Relaxed structures from a DFT study of Zn on Zr's site in ZrO2 (Pca21)

They can include metastable forms and reference structures, such as a clean host or a free molecule. Learned potentials proposed many of the starting structures, and made any amorphous part.

A periodic cell (O128ZnZr63, charge +1, atomic moments summing to 0.8 μB), relaxed in r2SCAN:
192
Lattice="0 10.1442 10.1948 0 10.1442 -10.1948 -10.5722 10.1442 0" pbc="T T T"
O -1.248 10.306 -8.891
O -3.892 15.066 -8.88
O -6.504 15.41 -8.907
O -9.149 20.081 -8.881
O -1.809 12.999 -8.444
O -7.22 18.1 -8.37
Zr -0.166 8.954 -7.655
Zr -2.769 11.31 -7.669
Zr -5.461 14.038 -7.635
Zr -8.091 16.404 -7.646
O -1.418 10.334 -6.357
O -4.079 15.042 -6.355
O -6.725 15.389 -6.356
O -9.357 20.103 -6.357
O -3.347 12.345 -5.85
O -0.711 7.956 -5.819
O -5.989 13.015 -5.84
O -0.713 13.03 -5.846
O -8.635 17.408 -5.814
O -3.361 17.419 -5.809
O -5.998 18.089 -5.82
O -8.615 22.456 -5.773
Zr -2.476 8.954 -5.099
Zr -5.108 11.327 -5.113
Zr -7.767 14.001 -5.105
Zr -2.494 14.027 -5.087
Zr -10.411 16.413 -5.113
Zr -5.136 16.398 -5.084
Zr -7.768 19.101 -5.087
Zr -10.407 21.484 -5.094
O -1.186 5.272 -3.796
O -3.86 9.955 -3.823
O -6.503 10.32 -3.839
O -1.219 10.324 -3.816
O -9.127 15.038 -3.824
O -3.866 15.024 -3.807
O -6.506 15.397 -3.805
O -1.216 15.39 -3.813
O -9.148 20.102 -3.816
O -3.85 20.094 -3.82
O -6.492 20.485 -3.816
O -9.138 25.176 -3.803
O -1.935 7.933 -3.274
O -4.57 12.335 -3.283
O -7.192 12.996 -3.307
O -1.934 13.013 -3.283
O -9.848 17.416 -3.284
O -4.583 17.405 -3.262
O -7.213 18.12 -3.264
O -1.92 18.077 -3.3
O -9.867 22.481 -3.265
O -7.207 23.174 -3.259
Zr -0.039 3.883 -2.637
Zr -5.442 8.952 -2.565
Zr -0.166 8.961 -2.564
Zr -8.105 11.259 -2.628
Zr -2.807 11.324 -2.551
Zr -5.465 14.02 -2.552
Zr -8.083 16.434 -2.555
Zr -2.805 16.401 -2.556
Zr -8.09 21.474 -2.556
Zr -2.772 6.229 -2.513
Zr -0.163 14.034 -2.541
Zr -5.435 19.119 -2.546
O -4.074 9.947 -1.271
O -1.436 10.315 -1.272
O -6.714 10.37 -1.279
O -4.085 15.014 -1.256
O -9.34 15.106 -1.285
O -6.697 15.442 -1.262
O -1.436 15.401 -1.265
O -9.366 20.1 -1.277
O -4.086 20.136 -1.268
O -1.49 20.386 -1.325
O -6.715 20.488 -1.273
O -9.361 25.169 -1.261
O -1.401 4.988 -1.23
O -8.822 12.565 -0.934
O -0.747 7.894 -0.768
O -10.297 12.711 -0.84
O -3.329 7.227 -0.696
O -5.995 7.98 -0.734
O -3.404 12.348 -0.733
O -6.136 13.002 -0.725
O -0.735 13.015 -0.732
O -8.64 17.429 -0.713
O -3.355 17.405 -0.736
O -5.987 18.113 -0.714
O -0.696 18.09 -0.709
O -8.632 22.481 -0.726
O -3.209 22.497 -0.728
O -5.955 23.177 -0.724
O -8.624 27.539 -0.705
Zr -5.162 6.289 -0.002
Zr -7.793 8.986 -0.017
Zr -2.498 8.968 -0.006
Zn -10.495 10.983 0.049
Zr -5.143 11.327 -0.015
Zr -2.492 14.036 0
Zr -7.76 14.158 0.015
Zr -10.414 16.409 0.002
Zr -5.106 16.417 -0.004
Zr -7.759 19.118 -0.011
Zr -2.482 19.102 -0.002
Zr -10.412 21.475 -0.015
Zr -5.104 21.482 -0.004
Zr -7.764 24.178 -0.004
Zr -10.409 26.54 0.007
Zr -2.611 3.937 0.104
O -1.267 5.312 1.292
O -3.876 9.975 1.269
O -6.514 10.335 1.28
O -1.222 10.333 1.259
O -9.178 15.049 1.296
O -3.868 15.03 1.293
O -6.518 15.409 1.287
O -1.219 15.392 1.285
O -9.144 20.104 1.258
O -3.861 20.108 1.28
O -6.476 20.489 1.265
O -9.136 25.161 1.284
O -4.581 7.283 1.823
O -1.946 7.985 1.826
O -4.631 12.347 1.824
O -7.32 13.018 1.807
O -1.951 13.022 1.82
O -9.871 17.413 1.817
O -4.574 17.405 1.823
O -7.224 18.117 1.841
O -1.935 18.078 1.83
O -9.865 22.477 1.809
O -4.487 22.546 1.769
O -7.189 23.159 1.803
O -9.868 27.53 1.843
O -9.725 12.441 1.877
Zr -0.162 8.974 2.529
Zr -2.816 11.333 2.54
Zr -0.158 14.028 2.545
Zr -5.431 19.109 2.537
Zr -8.081 21.468 2.516
Zr -0.2 3.991 2.581
Zr -2.821 6.314 2.578
Zr -5.456 8.963 2.552
Zr -8.07 11.253 2.57
Zr -5.449 14.051 2.576
Zr -8.094 16.43 2.575
Zr -2.8 16.394 2.556
O -1.441 5.269 3.841
O -4.069 9.966 3.825
O -6.699 10.316 3.842
O -1.425 10.334 3.8
O -4.077 15.02 3.848
O -6.72 15.401 3.834
O -1.435 15.395 3.844
O -9.336 20.089 3.793
O -4.05 20.106 3.816
O -6.693 20.475 3.809
O -9.366 25.174 3.832
O -9.364 15.05 3.852
O -8.625 22.477 4.3
O -0.707 7.952 4.352
O -3.34 12.339 4.38
O -5.997 13.018 4.363
O -0.709 13.025 4.36
O -8.636 17.408 4.381
O -3.351 17.402 4.377
O -5.979 18.091 4.37
Zr -10.399 21.459 5.039
Zr -2.466 8.968 5.094
Zr -5.111 11.332 5.105
Zr -7.772 14.025 5.11
Zr -2.459 14.021 5.122
Zr -10.416 16.422 5.134
Zr -5.112 16.402 5.116
Zr -7.744 19.099 5.066
O -1.194 10.331 6.348
O -9.146 20.08 6.326
O -3.822 15.027 6.406
O -6.486 15.399 6.382
O -9.775 22.499 6.757
O -4.542 12.35 6.918
O -9.86 17.405 6.941
O -4.549 17.391 6.95
O -7.206 18.093 6.91
O -1.833 13.004 6.957
Zr -2.767 11.312 7.628
Zr -5.438 14.033 7.644
Zr -0.154 8.98 7.665
Zr -8.09 16.405 7.654
O -6.717 15.406 8.932
O -9.288 20.092 8.88
O -4.097 15.046 8.956

A periodic cell (O64ZnZr31), relaxed in r2SCAN with forces of up to 0.35 eV/Å left:
96
Lattice="10.5722 0 0 5.2861 -10.1442 0 5.2861 0 -10.1948" pbc="T T T"
Zr 16.055 -9.109 -10.178
Zr 10.682 -3.856 -10.174
Zr 16.052 -3.877 -10.192
Zn 10.562 -8.944 -10.1
Zr 13.322 -6.015 -10.017
O 19.864 -9.961 -8.923
O 14.589 -9.935 -8.927
O 17.287 -5.262 -8.91
O 9.351 -4.9 -8.906
O 14.651 -4.837 -8.89
O 6.712 -0.239 -8.854
O 11.952 -0.213 -8.924
O 11.969 -5.149 -8.823
O 11.367 -7.851 -8.475
O 16.556 -7.962 -8.407
O 8.629 -7.266 -8.363
O 5.987 -2.888 -8.368
O 8.629 -2.202 -8.391
O 13.939 -7.198 -8.331
O 11.261 -2.84 -8.341
O 13.916 -2.172 -8.334
Zr 18.341 -8.977 -7.67
Zr 13 -8.936 -7.68
Zr 5.133 -1.144 -7.682
Zr 10.407 -6.271 -7.639
Zr 15.713 -6.271 -7.628
Zr 7.754 -3.881 -7.639
Zr 13.038 -3.809 -7.559
Zr 10.355 -1.173 -7.638
O 9.15 -9.941 -6.375
O 14.414 -9.938 -6.366
O 14.423 -4.878 -6.35
O 6.487 -0.159 -6.351
O 11.785 -0.186 -6.382
O 6.485 -5.249 -6.346
O 11.759 -5.238 -6.326
O 9.118 -4.874 -6.348
O 7.209 -7.956 -5.84
O 12.48 -7.927 -5.848
O 9.852 -7.26 -5.849
O 15.154 -7.256 -5.807
O 7.202 -2.864 -5.81
O 12.477 -2.874 -5.771
O 4.565 -2.196 -5.823
O 9.842 -2.179 -5.829
Zr 16.012 -8.965 -5.106
Zr 10.732 -8.938 -5.103
Zr 8.068 -6.261 -5.101
Zr 13.37 -6.25 -5.105
Zr 5.437 -3.889 -5.08
Zr 10.695 -3.864 -5.078
Zr 8.085 -1.174 -5.086
Zr 13.39 -1.176 -5.129
O 9.342 -9.975 -3.846
O 14.654 -9.954 -3.819
O 6.72 -5.257 -3.791
O 11.978 -5.257 -3.808
O 9.344 -4.885 -3.812
O 14.626 -4.894 -3.803
O 6.704 -0.18 -3.807
O 11.984 -0.227 -3.842
O 6.055 -7.945 -3.264
O 11.268 -7.943 -3.284
O 8.689 -7.29 -3.348
O 13.916 -7.283 -3.3
O 3.35 -2.2 -3.29
O 8.641 -2.201 -3.269
O 5.993 -2.905 -3.242
O 11.251 -2.876 -3.235
Zr 7.811 -9.028 -2.653
Zr 10.411 -6.224 -2.623
Zr 13.035 -3.877 -2.552
Zr 5.114 -1.209 -2.56
Zr 13.052 -8.972 -2.545
Zr 5.097 -6.295 -2.523
Zr 7.766 -3.882 -2.536
Zr 10.423 -1.118 -2.483
O 6.525 -10.116 -1.252
O 14.311 -10.054 -1.328
O 9.176 -10.015 -1.315
O 11.756 -5.291 -1.258
O 3.828 -4.881 -1.255
O 9.16 -4.913 -1.25
O 6.496 -0.253 -1.264
O 6.476 -5.314 -1.198
O 8.113 -7.814 -0.826
O 9.574 -7.445 -0.78
O 4.535 -7.31 -0.766
O 1.913 -2.839 -0.752
O 12.341 -7.924 -0.749
O 7.228 -2.945 -0.685
O 4.559 -2.189 -0.722
O 9.872 -2.188 -0.697
Zr 13.408 -6.297 0.001
Zr 8.098 -1.207 0
Zr 2.739 -1.126 -0.004

A periodic cell (O64ZnZr31, charge +1, atomic moments summing to 0.9 μB), relaxed in r2SCAN with forces of up to 0.18 eV/Å left:
96
Lattice="10.5722 0 0 5.2861 -10.1442 0 5.2861 0 -10.1948" pbc="T T T"
Zr 16.058 -8.983 -10.193
Zr 13.359 -6.176 -10.183
Zr 16.003 -3.911 -10.19
Zr 13.428 -1.181 -10.189
Zn 10.706 -8.861 -10.13
O 14.675 -9.969 -8.97
O 20.102 -10.061 -8.938
O 11.94 -5.261 -8.903
O 17.26 -5.331 -8.916
O 14.598 -4.894 -8.923
O 9.296 -4.81 -8.9
O 12.071 -0.161 -8.903
O 7.169 -0.865 -8.559
O 16.576 -7.976 -8.352
O 8.675 -7.264 -8.405
O 13.929 -7.251 -8.375
O 11.155 -2.845 -8.381
O 11.347 -8.072 -8.31
O 5.885 -3.043 -8.286
O 13.871 -2.211 -8.321
O 8.232 -1.896 -8.295
Zr 18.412 -8.952 -7.654
Zr 10.409 -6.308 -7.659
Zr 15.682 -6.277 -7.663
Zr 13.082 -8.895 -7.579
Zr 7.676 -3.991 -7.604
Zr 13.007 -3.895 -7.62
Zr 5.081 -1.278 -7.574
Zr 10.468 -1.088 -7.631
O 9.113 -10.003 -6.365
O 14.45 -9.96 -6.373
O 6.504 -5.278 -6.37
O 11.756 -5.264 -6.359
O 9.121 -4.932 -6.367
O 14.414 -4.879 -6.372
O 6.465 -0.167 -6.345
O 11.786 -0.187 -6.349
O 9.867 -7.295 -5.858
O 9.805 -2.232 -5.943
O 7.241 -7.969 -5.837
O 12.545 -7.958 -5.791
O 15.149 -7.254 -5.834
O 7.177 -2.885 -5.836
O 12.472 -2.88 -5.818
O 4.537 -2.206 -5.749
Zr 10.723 -8.972 -5.098
Zr 16.019 -8.935 -5.096
Zr 8.094 -6.283 -5.083
Zr 13.373 -6.235 -5.083
Zr 5.44 -3.908 -5.08
Zr 10.703 -3.872 -5.098
Zr 8.097 -1.196 -5.11
Zr 13.35 -1.191 -5.06
O 9.357 -9.97 -3.846
O 14.654 -9.958 -3.844
O 6.721 -5.25 -3.822
O 11.988 -5.253 -3.817
O 9.36 -4.902 -3.823
O 14.628 -4.878 -3.813
O 6.724 -0.2 -3.814
O 11.986 -0.177 -3.781
O 11.282 -7.96 -3.281
O 6.019 -7.921 -3.309
O 8.663 -7.279 -3.288
O 13.936 -7.261 -3.277
O 5.996 -2.89 -3.268
O 11.277 -2.858 -3.285
O 8.664 -2.216 -3.334
O 3.332 -2.157 -3.194
Zr 13.078 -8.979 -2.561
Zr 7.748 -8.947 -2.563
Zr 10.427 -6.258 -2.576
Zr 7.779 -3.873 -2.553
Zr 5.166 -1.166 -2.587
Zr 5.124 -6.261 -2.548
Zr 13.027 -3.881 -2.55
Zr 10.406 -1.138 -2.492
O 14.338 -10.06 -1.344
O 9.196 -9.903 -1.339
O 6.508 -5.261 -1.267
O 11.788 -5.276 -1.268
O 3.871 -4.873 -1.272
O 9.153 -4.898 -1.282
O 6.487 -0.198 -1.254
O 1.244 -0.172 -1.164
O 4.58 -7.283 -0.752
O 7.282 -7.915 -0.745
O 12.488 -7.92 -0.748
O 9.815 -7.287 -0.724
O 1.933 -2.909 -0.699
O 7.223 -2.889 -0.715
O 4.576 -2.182 -0.722
O 9.867 -2.24 -0.729
Zr 2.848 -1.162 -0.226
Zr 13.412 -6.244 -0.02
Zr 5.445 -3.885 -0.021

A periodic cell (O64ZnZr31, charge +2), relaxed in HSE06:
96
Lattice="10.5722 0 0 5.2861 -10.1442 0 5.2861 0 -10.1948" pbc="T T T"
Zr 10.712 -3.84 -10.179
Zr 13.338 -1.175 -10.19
Zr 18.525 -6.201 -10.077
Zr 15.993 -3.844 -10.134
O 19.873 -10.001 -8.889
O 14.629 -9.901 -8.891
O 11.965 -5.142 -8.926
O 14.642 -5.08 -8.882
O 9.32 -4.805 -8.883
O 6.675 -0.213 -8.869
O 11.973 -0.13 -8.923
O 17.314 -5.191 -8.829
O 16.544 -7.828 -8.483
O 8.816 -7.311 -8.5
O 13.163 -7.35 -8.464
O 11.287 -2.828 -8.401
O 13.939 -2.276 -8.415
O 8.628 -2.123 -8.353
O 11.747 -7.664 -8.322
O 5.981 -2.888 -8.322
Zr 18.362 -8.958 -7.684
Zr 10.351 -6.121 -7.603
Zr 13.047 -3.883 -7.593
Zr 7.784 -3.78 -7.584
Zr 5.073 -1.185 -7.65
Zr 10.428 -1.187 -7.638
Zr 13.05 -9.205 -7.528
Zr 15.817 -6.186 -7.514
O 9.11 -9.963 -6.362
O 11.791 -0.156 -6.392
O 14.441 -10.054 -6.32
O 11.78 -5.26 -6.324
O 6.493 -5.195 -6.307
O 9.129 -4.913 -6.342
O 14.422 -4.915 -6.333
O 6.456 -0.196 -6.337
O 17.748 -7.858 -5.994
O 15.063 -7.351 -5.975
O 9.857 -7.304 -5.912
O 7.211 -2.858 -5.78
O 12.489 -2.871 -5.84
O 9.864 -2.254 -5.841
O 4.543 -2.206 -5.845
O 12.519 -8.017 -5.722
Zr 16.03 -8.972 -5.133
Zr 10.73 -8.938 -5.053
Zr 8.108 -6.304 -5.064
Zr 5.419 -3.838 -5.053
Zr 13.383 -1.205 -5.098
Zr 13.375 -6.3 -5.049
Zr 10.754 -3.877 -5.026
Zr 8.114 -1.22 -5.016
O 12.007 -0.186 -3.856
O 9.355 -9.997 -3.808
O 14.691 -9.975 -3.818
O 12.047 -5.272 -3.751
O 6.743 -5.242 -3.8
O 9.387 -4.93 -3.794
O 14.68 -4.907 -3.788
O 6.724 -0.188 -3.796
O 6.109 -7.896 -3.497
O 8.702 -7.334 -3.347
O 14.044 -7.316 -3.262
O 6.015 -2.845 -3.286
O 3.367 -2.244 -3.289
O 8.697 -2.221 -3.288
O 11.296 -7.931 -3.25
O 11.325 -2.89 -3.241
Zr 7.754 -9.029 -2.617
Zr 13.069 -8.975 -2.557
Zr 5.236 -6.266 -2.634
Zr 7.764 -3.846 -2.556
Zr 10.398 -6.268 -2.513
Zr 13.068 -3.909 -2.482
Zr 5.116 -1.178 -2.527
Zr 10.43 -1.177 -2.514
O 14.332 -10.061 -1.324
O 9.112 -9.938 -1.257
O 6.485 -5.159 -1.283
O 9.123 -4.814 -1.253
O 1.285 -0.212 -1.31
O 6.442 -0.137 -1.259
O 3.856 -5.167 -1.222
O 11.709 -5.25 -1.188
O 7.008 -7.7 -1.002
O 5.568 -7.6 -0.861
O 7.178 -2.827 -0.767
O 4.507 -2.22 -0.761
O 12.565 -7.9 -0.748
O 9.673 -7.287 -0.716
O 1.941 -2.922 -0.669
O 9.878 -2.18 -0.698
Zr 8.015 -6.076 -0.069
Zn 5.324 -9.357 -0.002
Zr 10.714 -8.93 -0.017
Zr 2.767 -1.156 -0.01

A periodic cell (O64ZnZr31, charge +1, net moment 1 μB), relaxed in HSE06 with forces of up to 0.15 eV/Å left:
96
Lattice="10.5722 0 0 5.2861 -10.1442 0 5.2861 0 -10.1948" pbc="T T T"
Zn 10.651 -9.327 -10.158
Zr 13.375 -6.142 -10.154
Zr 10.711 -3.876 -10.185
Zr 15.992 -3.842 -10.168
Zr 8.06 -1.165 -10.192
Zr 13.348 -1.178 -10.186
Zr 18.499 -6.204 -10.072
O 14.66 -9.958 -8.922
O 19.892 -9.991 -8.896
O 11.953 -5.24 -8.882
O 17.244 -5.209 -8.854
O 14.618 -4.905 -8.885
O 9.291 -4.823 -8.89
O 6.725 -0.176 -8.878
O 11.984 -0.153 -8.929
O 16.594 -7.864 -8.457
O 8.75 -7.293 -8.469
O 13.832 -7.297 -8.409
O 5.983 -2.851 -8.363
O 11.274 -2.868 -8.399
O 8.629 -2.163 -8.355
O 13.912 -2.219 -8.371
O 11.411 -7.823 -8.291
Zr 18.357 -8.966 -7.685
Zr 13.086 -9.027 -7.61
Zr 15.667 -6.251 -7.589
Zr 10.333 -6.126 -7.588
Zr 13.028 -3.863 -7.593
Zr 7.734 -3.814 -7.6
Zr 5.105 -1.161 -7.643
Zr 10.41 -1.196 -7.645
O 9.133 -9.956 -6.364
O 14.435 -9.998 -6.369
O 6.48 -0.157 -6.355
O 11.795 -0.175 -6.402
O 6.433 -5.225 -6.34
O 11.736 -5.224 -6.307
O 9.081 -4.906 -6.338
O 14.369 -4.918 -6.331
O 17.778 -7.914 -5.945
O 9.844 -7.281 -5.867
O 15.112 -7.301 -5.869
O 12.529 -7.969 -5.756
O 7.192 -2.853 -5.808
O 12.477 -2.858 -5.824
O 4.552 -2.206 -5.846
O 9.854 -2.223 -5.837
Zr 16.037 -8.973 -5.14
Zr 10.743 -8.937 -5.079
Zr 8.076 -6.307 -5.072
Zr 5.42 -3.866 -5.077
Zr 8.098 -1.188 -5.071
Zr 13.391 -1.198 -5.111
Zr 13.369 -6.284 -5.032
Zr 10.729 -3.86 -5.017
O 12.002 -0.19 -3.864
O 9.359 -9.989 -3.817
O 14.673 -9.968 -3.841
O 12.037 -5.254 -3.754
O 6.736 -5.239 -3.804
O 9.371 -4.921 -3.79
O 14.676 -4.895 -3.781
O 6.721 -0.185 -3.811
O 6.107 -7.909 -3.466
O 11.306 -7.923 -3.274
O 8.685 -7.326 -3.33
O 6.011 -2.859 -3.286
O 3.356 -2.232 -3.292
O 8.675 -2.219 -3.311
O 14.034 -7.304 -3.23
O 11.312 -2.886 -3.229
Zr 7.755 -9.036 -2.617
Zr 13.065 -8.974 -2.558
Zr 5.243 -6.264 -2.624
Zr 10.386 -6.27 -2.528
Zr 7.766 -3.854 -2.537
Zr 13.071 -3.906 -2.486
Zr 5.114 -1.193 -2.543
Zr 10.409 -1.164 -2.526
O 14.329 -10.062 -1.334
O 9.112 -9.95 -1.26
O 6.489 -5.174 -1.268
O 1.277 -0.225 -1.315
O 6.437 -0.146 -1.266
O 3.857 -5.178 -1.218
O 11.717 -5.249 -1.213
O 9.121 -4.857 -1.24
O 7.041 -7.723 -0.95
O 5.595 -7.603 -0.863
O 4.517 -2.253 -0.777
O 12.577 -7.916 -0.74
O 9.737 -7.295 -0.743
O 1.951 -2.927 -0.678
O 7.184 -2.841 -0.743
O 9.862 -2.185 -0.718
Zr 10.722 -8.95 -0.007

A periodic cell (O64ZnZr31), relaxed in HSE06 with forces of up to 0.20 eV/Å left:
96
Lattice="10.5722 0 0 5.2861 -10.1442 0 5.2861 0 -10.1948" pbc="T T T"
Zr 10.708 -3.879 -10.169
Zr 16 -3.834 -10.167
Zr 13.35 -1.166 -10.192
Zr 18.509 -6.197 -10.081
Zr 13.402 -6.133 -10.143
Zn 10.695 -9.223 -9.997
O 14.642 -9.958 -8.947
O 19.87 -10.01 -8.897
O 11.993 -5.232 -8.894
O 17.256 -5.21 -8.862
O 9.327 -4.874 -8.903
O 14.637 -4.882 -8.892
O 6.733 -0.224 -8.867
O 11.97 -0.159 -8.933
O 16.603 -7.88 -8.454
O 8.687 -7.288 -8.465
O 13.933 -7.269 -8.418
O 5.991 -2.861 -8.356
O 11.279 -2.86 -8.395
O 8.643 -2.192 -8.383
O 13.918 -2.222 -8.372
O 11.32 -7.937 -8.176
Zr 18.352 -8.972 -7.689
Zr 10.385 -1.179 -7.659
Zr 13.01 -8.938 -7.636
Zr 10.404 -6.273 -7.619
Zr 15.671 -6.263 -7.608
Zr 13.029 -3.863 -7.602
Zr 7.771 -3.841 -7.596
Zr 5.111 -1.167 -7.644
O 9.132 -9.959 -6.364
O 14.426 -9.976 -6.387
O 11.787 -0.182 -6.404
O 6.458 -5.231 -6.343
O 11.755 -5.248 -6.323
O 9.098 -4.909 -6.336
O 14.39 -4.905 -6.342
O 6.482 -0.174 -6.34
O 7.209 -7.925 -5.932
O 15.127 -7.277 -5.855
O 9.845 -7.273 -5.813
O 7.205 -2.856 -5.815
O 12.477 -2.869 -5.821
O 4.551 -2.204 -5.84
O 9.848 -2.218 -5.85
O 12.533 -7.967 -5.73
Zr 16.025 -8.97 -5.15
Zr 10.74 -8.949 -5.085
Zr 8.083 -6.294 -5.086
Zr 5.436 -3.865 -5.096
Zr 10.718 -3.878 -5.053
Zr 8.1 -1.166 -5.092
Zr 13.384 -1.197 -5.114
Zr 13.377 -6.265 -5.042
O 11.998 -0.186 -3.866
O 9.35 -9.984 -3.821
O 14.667 -9.958 -3.847
O 12.027 -5.252 -3.768
O 6.727 -5.237 -3.804
O 9.366 -4.91 -3.791
O 14.674 -4.883 -3.798
O 6.718 -0.184 -3.806
O 6.08 -7.911 -3.451
O 11.292 -7.93 -3.265
O 8.659 -7.307 -3.308
O 6.002 -2.854 -3.296
O 3.346 -2.223 -3.292
O 8.663 -2.208 -3.311
O 14.023 -7.288 -3.224
O 11.298 -2.883 -3.242
Zr 7.738 -9.029 -2.617
Zr 13.062 -8.965 -2.558
Zr 5.235 -6.246 -2.626
Zr 10.381 -6.273 -2.537
Zr 13.052 -3.898 -2.502
Zr 7.76 -3.841 -2.538
Zr 5.109 -1.19 -2.544
Zr 10.407 -1.147 -2.515
O 14.313 -10.063 -1.345
O 9.106 -9.944 -1.275
O 6.479 -5.164 -1.272
O 1.271 -0.206 -1.31
O 6.427 -0.139 -1.268
O 3.846 -5.162 -1.238
O 11.714 -5.244 -1.219
O 9.119 -4.852 -1.242
O 7.042 -7.714 -0.93
O 5.592 -7.572 -0.839
O 9.754 -7.287 -0.753
O 4.523 -2.255 -0.783
O 12.583 -7.915 -0.74
O 1.947 -2.92 -0.694
O 7.191 -2.834 -0.747
O 9.864 -2.183 -0.718
Zr 10.712 -8.946 -0.005
Zr 2.77 -1.155 -0.008

A periodic cell (O64ZnZr31, charge -2), relaxed in HSE06 with forces of up to 0.22 eV/Å left:
96
Lattice="10.5722 0 0 5.2861 -10.1442 0 5.2861 0 -10.1948" pbc="T T T"
Zr 18.706 -6.294 -10.193
Zr 10.726 -3.871 -10.193
Zr 16.029 -3.899 -10.181
Zn 10.752 -8.798 -10.042
O 19.918 -9.955 -8.955
O 14.646 -9.975 -8.93
O 17.299 -5.257 -8.907
O 12.016 -5.24 -8.91
O 9.374 -4.893 -8.912
O 14.659 -4.896 -8.904
O 6.753 -0.216 -8.856
O 11.993 -0.185 -8.933
O 16.58 -7.952 -8.38
O 13.947 -7.284 -8.393
O 6.002 -2.874 -8.376
O 11.301 -2.869 -8.383
O 8.657 -2.221 -8.38
O 13.941 -2.201 -8.37
O 8.639 -7.251 -8.35
O 11.313 -7.917 -8.222
Zr 18.367 -8.976 -7.689
Zr 10.396 -1.189 -7.664
Zr 5.132 -1.134 -7.699
Zr 13.024 -8.961 -7.649
Zr 10.411 -6.259 -7.621
Zr 15.701 -6.265 -7.648
Zr 7.761 -3.886 -7.644
Zr 13.059 -3.881 -7.639
O 9.149 -9.96 -6.383
O 14.431 -9.98 -6.386
O 6.479 -5.246 -6.359
O 11.779 -5.238 -6.352
O 9.122 -4.896 -6.35
O 14.418 -4.9 -6.361
O 11.796 -0.185 -6.397
O 6.49 -0.179 -6.345
O 7.231 -7.948 -5.854
O 12.533 -7.963 -5.767
O 9.871 -7.257 -5.786
O 15.15 -7.279 -5.848
O 7.217 -2.872 -5.831
O 12.507 -2.87 -5.824
O 4.577 -2.199 -5.837
O 9.869 -2.206 -5.848
Zr 10.747 -8.955 -5.087
Zr 16.041 -8.969 -5.123
Zr 8.088 -6.276 -5.075
Zr 13.396 -6.263 -5.075
Zr 5.449 -3.878 -5.083
Zr 10.738 -3.874 -5.071
Zr 8.105 -1.19 -5.092
Zr 13.398 -1.182 -5.106
O 14.671 -9.967 -3.854
O 12.01 -0.166 -3.851
O 9.372 -9.982 -3.829
O 6.751 -5.228 -3.813
O 12.022 -5.246 -3.811
O 9.385 -4.91 -3.81
O 14.673 -4.917 -3.806
O 6.733 -0.183 -3.811
O 11.274 -7.952 -3.268
O 6.001 -7.926 -3.338
O 8.638 -7.282 -3.273
O 13.922 -7.28 -3.278
O 5.997 -2.86 -3.283
O 11.288 -2.872 -3.269
O 3.355 -2.211 -3.293
O 8.656 -2.233 -3.329
Zr 7.706 -8.963 -2.499
Zr 13.059 -8.977 -2.536
Zr 5.115 -6.307 -2.485
Zr 10.399 -6.274 -2.538
Zr 7.768 -3.875 -2.539
Zr 13.048 -3.883 -2.531
Zr 5.112 -1.18 -2.54
Zr 10.42 -1.147 -2.501
O 14.298 -10.116 -1.385
O 9.132 -9.953 -1.273
O 11.774 -5.26 -1.27
O 6.474 -5.22 -1.265
O 3.841 -4.882 -1.262
O 9.119 -4.911 -1.268
O 1.26 -0.248 -1.303
O 6.438 -0.166 -1.27
O 7.217 -7.894 -0.774
O 12.491 -7.962 -0.724
O 4.532 -7.263 -0.747
O 9.868 -7.265 -0.726
O 1.935 -2.9 -0.713
O 7.202 -2.857 -0.743
O 4.551 -2.197 -0.74
O 9.856 -2.247 -0.733
Zr 10.721 -8.96 -0.003
Zr 8.071 -6.28 0.001
Zr 8.11 -1.169 -0.003
Zr 2.752 -1.148 -0.008
